[PBEsol] RbTlSc2Te4 in P-6m2: volume per atom = 31.3 Å^3/atom
[r2SCAN] UAs2O6 in P-3m1: volume per atom = 11.9 Å^3/atom
[PET-OMat-S (machine-learned potential)] TiRu6Al in Pmm2: volume per atom = 14.1 Å^3/atom
[HISS] Pd3Au2Ga2 in C2/m: volume per atom = 16.0 Å^3/atom
[r2SCAN] Cd6SSe4Te in Cm, at 4.5 GPa: volume per atom = 22.2 Å^3/atom
[PBEsol] SrMgAg5 in I-4m2, +1% biaxial strain in the (001) plane: volume per atom = 20.2 Å^3/atom
[r2SCAN] Ba2P2O7 in C2/m: volume per atom = 16.6 Å^3/atom [experiment: Ba2P2O7 (Pnma): volume = 16.36 Å³/atom (296 K, diffraction)]
[PET-MAD-S 1.6 (machine-learned potential)] BiPTe2S4 in P1: volume per atom = 30.1 Å^3/atom
[mBEEF] GaAs in P2/m: volume per atom = 18.3 Å^3/atom [experiment: GaAs (F-43m): volume = 22.59 Å³/atom (diffraction)]
[PBEsol] Sr2Au2PAs in P-6m2: volume per atom = 23.3 Å^3/atom
[CHGNet 0.3.0 (machine-learned potential)] AlInBi4Se8 in P2/m, -2% uniaxial strain along [100]: volume per atom = 27.2 Å^3/atom
[r2SCAN] Ti3Pd2PtGe2Si in Amm2: volume per atom = 15.3 Å^3/atom